compound  space group  case  theory  volume per atom [Å³/atom]  experimental value
ZnCoPtZr  I-4m2, #119  -  HSEsol  15  -
Sc3Co6ZnIn2  C2/m  -  r2SCAN  14  -
delafossite CuLaO2  -  +1% [11-20] uniaxial strain  SCAN0  18  unstrained CuLaO2 (R-3m): volume 18.10 Å³/atom (diffraction)
InY2Ag  P4/mmm  -  PET-MAD-S 1.6 (machine-learned potential)  25  -
Sb2S2Te  R-3m, #166  -  PBEsol+D3  25  -
SnCuCa  P4/nmm, #129  -  LDA  22  -
Sn2HfS6  R-3, #148  -  r²SCAN+D3(BJ)  23  -
Sr6Ca2N4Se  R3m  -  PET-MAD-S 1.6 (machine-learned potential)  27  -
TaMg3N3  Cmcm, #63  -  r2SCAN  13  -
rutile HfO2  P42/mnm  -  PET-OMAD-S (machine-learned potential)  12  HfO2 (P21/c): volume 11.53 Å³/atom (diffraction)
rock-salt indium phosphide  Fm-3m, #225  -  HSE06  21  InP (F-43m): volume 25.03 Å³/atom (diffraction)
CuPt-ordered AlInP2  R3m, #160  -  SCAN+rVV10  23  -
scheelite-type scandium vanadate  -  biaxial ε∥ = +1.5%, (001) plane  SevenNet-0+D3(BJ) (machine-learned potential)  11  unstrained ScVO4 (I41/amd): volume 11.72 Å³/atom (diffraction)
RhRu2  P6_3/mmc, #194  -  vdW-DF-cx  13  -
Sn2AsS  R-3m, #166  -  PET-OMat-S (machine-learned potential)  24  -
Ge5C3  Cm, #8  -  r2SCAN  14  -